First-principles data

Calculations on InTe (indium(II) telluride) [No. 194] with PBE+D3 yield a volume per atom of 37.2 Å³/atom. Experimentally, InTe (Fm-3m) has a volume of 29.22 Å³/atom (diffraction). With PBEsol, we obtain for wurtzite gallium monophosphide a bulk modulus of 87 GPa. When GaP (F-43m) is measured, the bulk modulus is 88.8 GPa. With vdW-DF-cx, we obtain for In5N4As [R3m] a volume per atom of 18.2 Å³/atom. With PBEsol, we obtain for HfWCo2Si2 [No. 26] (remark: doubtful: it includes the strain energy of another functional's geometry) a formation enthalpy of -0.71 eV/atom. With PET-OMat-S (machine-learned potential), we obtain for AlN (aluminium nitride) (-1% uniaxial strain along [0001]) a strain-induced change in total energy of 1.152 meV per atom and a tension-positive uniaxial stress of -3.303 GPa. With LDA, we obtain for Ag3Cu3Sn2 [Pmm2] (+1% biaxial strain in the (001) plane) a near-Fermi-level density of states (DOS, window half-width ≈ 0.2 eV) of 0.255 states/eV per atom and a half-trace of the in-plane stress tensor (compression negative) of 1.325 GPa. With PBEsol, we obtain for SiC (carborundum) [No. 187] (remark: doubtful) a hole effective mass m_h* harmonically averaged over directions of 0.719 m0. Experiment gives SiC (phase not stated) a hole mass of 1 m_e. Calculations on NaKMnF4 [No. 107] with PBEsol+U yield an electron effective mass of 0.55 m0. Calculations on Ti4MoAl3 [No. 8] (-3% biaxial strain in the (100) plane) with r2SCAN (remark: doubtful: the average over energy may be far from the value at the Fermi level itself, and can even change the other way) yield a near-Fermi-level density of states (DOS, window half-width ≈ 0.2 eV) of 0.785 states/eV per atom. Calculations on CSi3 [No. 160] with PBEsol (remark: without LO-TO splitting) yield a highest phonon wavenumber at q = 0 (without LO–TO splitting) of 706 cm-1. With rev-vdW-DF2, we obtain for Au2ZnSnTe4 [I-42m] (remark: doubtful: it includes the strain energy of another functional's geometry) a formation enthalpy of -0.06 eV/atom. Calculations on TiWC [No. 156] with PBEsol yield a bulk modulus of 257 GPa.